## HfTa2NbN4 (Cmmm, No. 65)
WC results
calculated E_gap: 0.0 eV

## zinc-blende GaN (F-43m, No. 216), +1.5% uniaxial strain along [001]
PBE0@PBE results
calculated E_gap: 3.3 eV
measured: unstrained GaN (zincblende, F-43m): band gap 3.3 eV (direct)

## LuAgPF (R3m, No. 160)
PBE+D3(BJ) results
calculated E_gap: 0.4 eV

## Ge2SSe (P21/m, No. 11), -2.4% uniaxial strain along [100]
HSE06@PBE results
calculated E_gap: 1.2 eV
measured: unstrained Ge2SSe (alloy, Pnma): band gap 1.38 eV (polarised absorption and photoreflectance)

## α-SnSe (Pnma)
HSE results
calculated E_gap: 1.0 eV
measured: band gap 0.9 eV (orthorhombic)

## wurtzite CdSe (P63mc), -2% uniaxial strain along [0001]
GGA-PBE results
calculated E_gap: 0.5 eV
measured: unstrained CdSe (hexagonal, P63mc): band gap 1.8 eV

## zinc-blende InSb (F-43m, No. 216), +1% uniaxial strain along [110]
GGA-PBE results
calculated E_gap: 0.0 eV
measured: unstrained InSb (zincblende, F-43m): band gap 0.18 eV (298 K)

## beta-NaS, +1% uniaxial strain along [0001]
r²SCAN results
calculated E_gap: 1.5 eV

## TiWRu3Ni3 (Pmm2), +4.5% biaxial strain in the (100) plane
GGA-PBE results
calculated E_gap: 0.0 eV

## In2AlN3 (P3m1, No. 156)
HSE06@PBE results
calculated E_gap: 1.3 eV

## 3C-SiC (F-43m), -1.5% biaxial strain in the (110) plane
PBE+D4 results
calculated E_gap: 1.2 eV
measured: unstrained SiC (3C, F-43m): band gap 2.2 eV (bulk)

## NiZn2O3 (Cm)
GGA-PBEsol results
remark: not the ground state
calculated E_gap: 0.0 eV

## Cs (Im-3m, No. 229)
GGA-PBEsol results
calculated E_gap: 0.0 eV
measured: band gap 0 eV (bcc, a metal, no gap)

## PbRuP2 (R3m, No. 160), at 4 GPa
PW91 results
calculated E_gap: 0.0 eV

## HfSnN2F2 (P-4m2)
GW (G₀W₀@PBEsol) results
calculated E_gap: 2.7 eV

## W2SSe3, 2D sheet
GGA-PBEsol results
calculated E_gap: 1.6 eV

## RbLiNb2O6 (R3)
HSE06@PBE results
calculated E_gap: 6.0 eV

## In3GaTe2Se2 (P3m1, No. 156), +1% uniaxial strain along [1-100], other dimensions held
HSE03 results
calculated E_gap: 0.6 eV

## PdCrO2 (C2/m, No. 12), -1.5% uniaxial strain along [010]
HSE03 results
calculated E_gap: 0.0 eV
measured: unstrained PdCrO2 (delafossite, paramagnetic, R-3m): band gap 0 eV (metallic, no gap)

## BaSrZr2O6 (P4/mmm), at 4.5 GPa
r²SCAN results
calculated E_gap: 3.8 eV

## In5BN6 (P31m, No. 157)
r²SCAN+D3(BJ)-ATM results
calculated E_gap: 0.4 eV

## Hf3TiO8 (P-4m2, No. 115)
GW (G₀W₀@PBE) results
calculated E_gap: 4.0 eV

## Cs3MnBr5 (I4/mcm, No. 140)
HSE results
calculated E_gap: 4.9 eV

## BeCdSeS (Pmm2)
r²SCAN results
calculated E_gap: 2.1 eV